* rutile SnO2, applied [100]–[001] shear of +1.5%: PBE+D3(BJ) (remark: without LO-TO splitting) top optical phonon 712 cm⁻¹ [experimental value: unstrained SnO2 (P42/mnm): highest zone-centre phonon = 781 cm⁻¹ (Raman)]
* ZrNbCN in #123: vdW-DF-cx (remark: without LO-TO splitting) top optical phonon 599 cm⁻¹
* cadmium mercury zinc selenide Cd2HgZnSe4 in #156: DFT-PBE (remark: without LO-TO splitting) top optical phonon 206 cm⁻¹
* TaWSe4 in P-6m2, on the lattice of TaWS4: rVV10 (remark: without LO-TO splitting) top optical phonon 296 cm⁻¹
* ZrTiSe2Te2, sheet, +1.5% biaxial strain in its plane: DFT-PBE (remark: without LO-TO splitting) top optical phonon 262 cm⁻¹
* niobium tungsten oxide NbWO4 in #119: PET-MAD-S 1.6 (machine-learned potential) (remark: without LO-TO splitting) top optical phonon 612 cm⁻¹
* InGa3Al2P6 in Cm: PET-MAD-S 1.6 (machine-learned potential) (remark: without LO-TO splitting) top optical phonon 445 cm⁻¹
* ScGaO3 in C2/m: SevenNet-0 (machine-learned potential) (remark: without LO-TO splitting) top optical phonon 689 cm⁻¹
* W2MoSi6 in C222, -1% biaxial strain in the (001) plane: PET-OMat-S (machine-learned potential) (remark: without LO-TO splitting) top optical phonon 415 cm⁻¹
* scandium aluminum nitride Sc2AlN3 in #71, biaxially strained by +3% in the (001) plane: DFT-r2SCAN (remark: without LO-TO splitting) top optical phonon 612 cm⁻¹
* NaI in Fm-3m: AM05 (remark: without LO-TO splitting) top optical phonon 103 cm⁻¹ [experimental value: NaI (Fm-3m): highest zone-centre phonon = 115 cm⁻¹ (film, far-infrared transmission)]
* MoNbN2 in I41/amd: MACE-MPA-0 (machine-learned potential) (remark: without LO-TO splitting) top optical phonon 404 cm⁻¹
* cobalt chloride CoCl2 in #164: r2SCAN+rVV10 (remark: without LO-TO splitting) top optical phonon 259 cm⁻¹
* CaCdAsBr in Pmm2, at 1 GPa: DFT-PBE (remark: without LO-TO splitting) top optical phonon 239 cm⁻¹
* GaAlBi2 intermetallic in #115: DFT-PBE (remark: without LO-TO splitting) top optical phonon 275 cm⁻¹
* ZrNiAuIn intermetallic in #99: PET-OMat-S (machine-learned potential) (remark: without LO-TO splitting) top optical phonon 203 cm⁻¹
* Mg2Pb2As3P in #160: PET-MAD-S 1.6 (machine-learned potential) (remark: without LO-TO splitting) top optical phonon 342 cm⁻¹
* lithium tin molybdenum oxide Li2SnMoO6 in #148, biaxially strained by -3% in the (0001) plane: PET-OMAD-S (machine-learned potential) (remark: without LO-TO splitting) top optical phonon 839 cm⁻¹
* rock-salt LiI: PBE+D3(BJ) (remark: without LO-TO splitting) top optical phonon 168 cm⁻¹ [experimental value: LiI (Fm-3m): highest zone-centre phonon = 144 cm⁻¹ (film, far-infrared transmission)]
* molybdenum phosphide MoP in #187, biaxially strained by -2.25% in the (0001) plane: DFT-PBE (remark: without LO-TO splitting) top optical phonon 414 cm⁻¹ [experimental value: unstrained MoP (P-6m2): highest zone-centre phonon = 409 cm⁻¹ (single crystal, Raman at room temperature)]
* Li4Zr2SiGeO10 in #115: MACE-MPA-0 (machine-learned potential) (remark: without LO-TO splitting) top optical phonon 885 cm⁻¹
* In5P4As in R3m: PET-MAD-S 1.6 (machine-learned potential) (remark: without LO-TO splitting) top optical phonon 334 cm⁻¹
* MnPtNiGa intermetallic in #216: MACE-MPA-0 (machine-learned potential) (remark: without LO-TO splitting) top optical phonon 207 cm⁻¹
* TiRu2Al in P4/mmm, +3% uniaxial strain along [001]: DFT-PBEsol (remark: without LO-TO splitting) top optical phonon 335 cm⁻¹